When Cu4ScInAl2S4Se4 (space group C2) (+1% biaxial strain in the (100) plane) is calculated with r2SCAN, the electron effective mass is 0.21 electron masses.
When FeO₆Sc₃ (space group #36) (in the ferromagnetic phase) is calculated with WC (remark: doubtful: it includes the strain energy of another functional's geometry), the formation energy is -3.20 eV per atom.
We ran OFR2 on BaLiO₆RuSr (space group #216) and found that its volume is 12.2 Å³ per atom.
We ran rSCAN on FeGa₅Ta (space group #123) and found that its reflectance at 589 nm is 50.69 %, its refractive index at 589 nm is 3.409, its extinction coefficient at 589 nm is 2.866, its refractive index at 193 nm is 1.541 and its extinction coefficient at 193 nm is 3.208.
When HfSe₆Zr₂ (space group #163) is calculated with LDA, the electron effective mass is 0.45 electron masses.
We ran PET-OMAD-S (machine-learned potential) on ordered Mg₀.₂Hg₀.₈S (space group #156) and found that its formation energy is -0.43 eV per atom.
When AgAlMgSe₃ (space group #8) (-3% [010] uniaxial strain, lateral dimensions fixed) is calculated with evGW0@r2SCAN, the computed smallest direct gap is 2.460 eV.
When ordered Ti₂Sn₀.₅Si₀.₅N (space group #187) is calculated with r2SCAN+SOC, the volume is 13.3 Å³ per atom.
When C₂Cl₂FNS (space group #19) (+2.4% isotropic strain within the (001) plane) is calculated with r2SCAN+rVV10, the volume is 19.7 Å³ per atom. When unstrained C2Cl2FNS (P212121) is measured, the volume is 20.56 Å³/atom (193 K, diffraction).
We ran HSE06+D3(BJ) on AgCNO (space group #11) and found that its computed band gap is 4.45 eV.
When Ag₂BrF₃Pd (space group #38) (with the lattice vectors of K₂PdF₃Br) is calculated with B1WC, the computed smallest direct gap is 2.145 eV.
When I₆Rb₂Ru (space group #225) is calculated with MACE-MPA-0 (machine-learned potential) (remark: without LO-TO splitting), the highest zone-center phonon is 143 cm⁻¹.
We ran rVV10 on 2H-Se₂Ta (space group #194) (-1.2% strain applied along the [1-100] axis) and found that its density of states within about 0.2 eV of the Fermi level is 0.859 states/eV per atom, its energy relative to the unstrained cell is 1.275 meV/atom and its uniaxial stress, positive in tension is -1.512 GPa.
When Mo₃S₄Te₂ (space group #156) is calculated with r2SCAN+D3(BJ), the computed band gap is 0.00 eV.
We ran GLLB-SC on CaMg5Se6 (space group C2/m) (-0.8% biaxial strain in the (100) plane) and found that its electron effective mass is 0.39 electron masses.
We ran vdW-DF-cx on FHg (space group #139) and found that its volume is 17.7 Å³ per atom. Experiment gives FHg (I4/mmm) a volume of 18.25 Å³/atom (diffraction).
We ran rVV10 on Mn2Fe3Zn4 (space group P-3m1) (at 12 GPa) and found that its magnetic moment is 1.25 μB per atom.
We ran HSE06 on Al₃Fe₅ (space group #65) (remark: doubtful: it includes the strain energy of another functional's geometry) and found that its formation energy is 0.05 eV per atom.
When Ba₂Bi₂F₂IrRh (space group #115) is calculated with PBEsol, the formation energy is -1.62 eV per atom.
We ran PET-OMat-S (machine-learned potential) on Al₃Ir₇ (space group #12) (-2% isotropic strain within the (010) plane) and found that its volume is 14.0 Å³ per atom.
We ran PBEsol on CuIn₂MnS₄ (space group #38) and found that its lattice constant a is 3.972 Å, its lattice constant b is 7.908 Å, its lattice constant c is 11.12 Å, its density is 4.530 g/cm³ and its mean distance to the nearest neighbour is 2.365 Å.
When HfN₂O₈Sr (space group #147) is calculated with LDA (remark: doubtful: it includes the strain energy of another functional's geometry), the formation energy is -1.85 eV per atom.
When AgCo₂Ni₅ (space group #3) is calculated with PET-OMat-S (machine-learned potential), the volume is 11.6 Å³ per atom.
When Cd₄PbS₅ (space group #139) is calculated with vdW-DF, the density of states within about 0.2 eV of the Fermi level is 0.062 states/eV per atom.
We ran HSE06 on Ni₂V₃ (space group #15) and found that its computed band gap is 0.00 eV.
We ran r2SCAN+rVV10 on InSnW₆ (space group #200) and found that its density of states within about 0.2 eV of the Fermi level is 0.515 states/eV per atom.
When ordered Li₃Ba₂Ta₀.₅Nb₀.₅N₄ (space group #5) is calculated with r2SCAN, the onset of strong absorption (10 per μm) is 3.170 eV, the reflectance at 589 nm is 19.57 %, the refractive index at 589 nm is 2.587, the extinction coefficient at 589 nm is 0.000, the refractive index at 193 nm is 2.144 and the extinction coefficient at 193 nm is 1.669.
When Cl₃Np (space group #176) (+1% strain applied along the [0001] axis) is calculated with AM05+U, the volume is 25.5 Å³ per atom. Measurements on unstrained Cl3Np (P63/m) find a volume of 25.36 Å³/atom (diffraction).
When LaLu₂O₇Ta (space group #63) is calculated with HSE06, the computed band gap is 5.12 eV.
When CoRhRu₆Sc₈ (space group #65) (+1.5% strain applied along the [010] axis) is calculated with r2SCAN, the longest distance from Ru to its first shell of neighbours is 2.777 Å and the mean transverse strain is -0.376 %.
We ran LDA on Ni₈Zr (space group #139) (in the ferromagnetic phase) and found that its density of states within about 0.4 eV of the Fermi level is 1.520 states/eV per atom, its spin polarisation near the Fermi level is -21.84 % and its largest spin moment on one atom is 0.248 μB.
When C₃Mo₄Ta₂ (space group #8) is calculated with PET-OMat-S (machine-learned potential), the shear modulus (Hill average) is 122.7 GPa, the Young's modulus (Hill average) is 316.1 GPa, the energy relative to the C2/m order with 50% unlike pairs is 0.603 meV/atom, the Poisson's ratio (Hill average) is 0.288, the longitudinal speed of sound in a polycrystal is 6.106 km/s and the transverse speed of sound in a polycrystal is 3.332 km/s.